According to r²SCAN, O$_4$VW (space group Pbcn, orthorhombic) (remark: the magnetic order is undecided) has a largest atomic moment of 1.67 μB, a magnetisation of 0.00 T, a size of the spin polarisation at Fermi level of 0.00 % and a lead of parallel spins over the best other order of -16 meV per magnetic atom. According to r²SCAN+U, CaCoO$_6$Si$_2$ (space group C2/c, monoclinic) has a largest atomic moment of 2.63 μB, a magnetisation of 0.00 T and a lead of parallel spins over the best other order of -2 meV per magnetic atom. Experimentally, it has an ordered moment of 3.3 μB (for Co, neutron powder diffraction). At the r²SCAN level, RhTi (space group P4/mmm, tetragonal) (remark: the magnetic order is undecided) shows a largest atomic moment of 0.28 μB, a magnetisation of 0.00 T, a size of the spin polarisation at Fermi level of 0.00 % and a lead of parallel spins over the best other order of -2.3 meV per magnetic atom. At the r²SCAN level, GdMgPd (space group P$\bar{6}$2m, hexagonal) (remark: the magnetic order is undecided) shows a largest atomic moment of 7.19 μB, a magnetisation of 1.34 T, a size of the spin polarisation at Fermi level of 19 % and a lead of parallel spins over the best other order of 3 meV per magnetic atom. According to r²SCAN+U, double perovskite Ba2MnMoO6 (space group Fm-3m) has a largest atomic moment of 4.22 μB, a magnetisation of 0.00 T and a lead of parallel spins over the best other order of -12 meV per magnetic atom. When it is measured, the ordered moment is 3.87 μB (for Mn, in a non-collinear model, at 1.5 K, by neutron diffraction, on a powder). At the r²SCAN+U level, MoO$_9$P$_3$ (space group Cc, monoclinic) (remark: the magnetic order is undecided) shows a largest atomic moment of 1.79 μB, a magnetisation of 0.00 T and a lead of parallel spins over the best other order of 0.0 meV per magnetic atom. According to HSE, Cr$_2$LiO$_{12}$P$_3$ (space group Cc, monoclinic) has a largest atomic moment of 1.67 μB, a magnetisation of 0.22 T and a lead of parallel spins over the best other order of 1 meV per magnetic atom. According to r²SCAN, SbTi$_5$ (space group P$\bar{6}$2m, hexagonal) has a largest atomic moment of 0.42 μB, a magnetisation of 0.00 T and a size of the spin polarisation at Fermi level of 9 %. At the r²SCAN level, BaCaCoN$_2$ (space group P4/nmm, tetragonal) shows a largest atomic moment of 2.07 μB, a magnetisation of 0.00 T and a lead of parallel spins over the best other order of -25 meV per magnetic atom. At the r²SCAN level, Co$_5$U (space group F$\bar{4}$3m, cubic) shows a largest atomic moment of 1.96 μB, a magnetisation of 0.76 T and a size of the spin polarisation at Fermi level of 83 %. At the GGA-PBEsol level, LaTiGe (space group P4/nmm) (remark: the magnetic order is undecided) shows a largest atomic moment of 0.15 μB, a magnetisation of 0.03 T, a size of the spin polarisation at Fermi level of 13 % and a lead of parallel spins over the best other order of 1 meV per magnetic atom. At the r²SCAN level, GdZnIn (space group P63/mmc) shows a largest atomic moment of 7.28 μB, a magnetisation of 1.28 T, a size of the spin polarisation at Fermi level of 1 % and a lead of parallel spins over the best other order of 16 meV per magnetic atom. At the r²SCAN level, B$_2$CrMn (space group Amm2, orthorhombic) shows a largest atomic moment of 2.35 μB, a magnetisation of 0.00 T, a size of the spin polarisation at Fermi level of 0.00 % and a lead of parallel spins over the best other order of -28 meV per magnetic atom. At the r²SCAN level, Fe$_2$Mn$_3$Si$_3$ (space group P6$_3$/mcm, hexagonal) shows a largest atomic moment of 3.20 μB, a magnetisation of 1.54 T, a size of the spin polarisation at Fermi level of 21 % and a lead of parallel spins over the best other order of 18 meV per magnetic atom. At the r²SCAN+U level, GeVO4 (space group I41md) shows a largest atomic moment of 0.82 μB, a magnetisation of 0.00 T and a lead of parallel spins over the best other order of -2 meV per magnetic atom. At the r²SCAN level, GaGeMn (space group P4/nmm, tetragonal) shows a largest atomic moment of 3.42 μB, a magnetisation of 0.00 T, a size of the spin polarisation at Fermi level of 0.00 % and a lead of parallel spins over the best other order of -18 meV per magnetic atom. Experimentally, it has an ordered moment of 1.66 μB (Cu2Sb type, for Mn, M(I) site) and a saturation magnetisation of 0.417 T (293 K). At the r²SCAN+rVV10 level, Na$_2$Cu$_2$Si$_4$O$_{11}$·2H$_2$O (space group P$\bar{1}$, triclinic) shows a largest atomic moment of 0.71 μB, a magnetisation of 0.00 T and a lead of parallel spins over the best other order of -13 meV per magnetic atom. According to r²SCAN+rVV10, O$_9$Re$_2$V (space group Cmc2$_1$, orthorhombic) has a largest atomic moment of 0.62 μB, a magnetisation of 0.00 T and a lead of parallel spins over the best other order of -12 meV per magnetic atom. At the r²SCAN level, Tl2WCl6 (space group I4/mmm) (remark: the magnetic order is undecided) shows a largest atomic moment of 1.16 μB and a magnetisation of 0.00 T. According to r²SCAN, AlCoFe$_2$ (space group F$\bar{4}$3m, cubic) has a largest atomic moment of 2.77 μB, a magnetisation of 1.54 T, a size of the spin polarisation at Fermi level of 56 % and a lead of parallel spins over the best other order of 102 meV per magnetic atom. At the r²SCAN level, MgMnN2 (space group Pnma) shows a largest atomic moment of 2.46 μB, a magnetisation of 0.00 T and a lead of parallel spins over the best other order of -27 meV per magnetic atom. At the r²SCAN level, Mg$_3$O$_6$V (space group R$\bar{3}$, rhombohedral) shows a largest atomic moment of 0.23 μB, a magnetisation of 0.11 T, a size of the spin polarisation at Fermi level of 100 % and a lead of parallel spins over the best other order of 81 meV per magnetic atom. According to r²SCAN, Co$_3$Y (space group Cmcm, orthorhombic) has a largest atomic moment of 1.87 μB, a magnetisation of 0.83 T and a size of the spin polarisation at Fermi level of 36 %. Experimentally, Co3Y (R-3m) has an ordered moment of 0.4 μB (single crystal, for Co, polarised neutron diffraction). Experimentally, Co3Y (phase not stated) has a saturation moment per atom of 0.38 μB (4.2 K, crystalline compound). According to r²SCAN, MgMn$_2$S$_4$ (space group I4$_1$/amd, tetragonal) has a largest atomic moment of 3.63 μB, a magnetisation of 0.00 T and a lead of parallel spins over the best other order of -44 meV per magnetic atom. At the HSE06+D3 level, tavorite-type FLiO$_4$PV (remark: the magnetic order is undecided) shows a largest atomic moment of 1.55 μB, a magnetisation of 0.27 T and a lead of parallel spins over the best other order of 0.0 meV per magnetic atom. According to r²SCAN, Ga$_4$Mn$_3$Ni$_9$ (space group P4/mmm, tetragonal) has a largest atomic moment of 3.62 μB, a magnetisation of 0.95 T, a size of the spin polarisation at Fermi level of 0.00 % and a lead of parallel spins over the best other order of 24 meV per magnetic atom. According to r²SCAN, Cr$_3$KS$_5$ (space group C2/m, monoclinic) has a largest atomic moment of 2.77 μB, a magnetisation of 0.00 T and a lead of parallel spins over the best other order of -17 meV per magnetic atom. According to r²SCAN, FePd$_5$ (space group Cmmm, orthorhombic) has a largest atomic moment of 3.59 μB, a magnetisation of 0.70 T, a size of the spin polarisation at Fermi level of 66 % and a lead of parallel spins over the best other order of 72 meV per magnetic atom. According to r²SCAN, Co13Cu3 (space group Amm2) has a largest atomic moment of 1.95 μB, a magnetisation of 1.56 T, a size of the spin polarisation at Fermi level of 65 % and a lead of parallel spins over the best other order of 76.7 meV per magnetic atom. According to r²SCAN, Mg$_2$O$_4$Ru (space group P4$_1$22, tetragonal) has a largest atomic moment of 1.22 μB, a magnetisation of 0.00 T and a lead of parallel spins over the best other order of -3 meV per magnetic atom. At the r²SCAN level, Cu$_3$O$_{12}$Ru$_4$Sr (space group Im$\bar{3}$, cubic) shows a largest atomic moment of 0.94 μB, a magnetisation of 0.28 T and a size of the spin polarisation at Fermi level of 100 %. At the r²SCAN level, Ga$_4$V$_2$Y (space group I4/mmm, tetragonal) shows a largest atomic moment of 1.75 μB, a magnetisation of 0.00 T, a size of the spin polarisation at Fermi level of 0.00 % and a lead of parallel spins over the best other order of -152 meV per magnetic atom.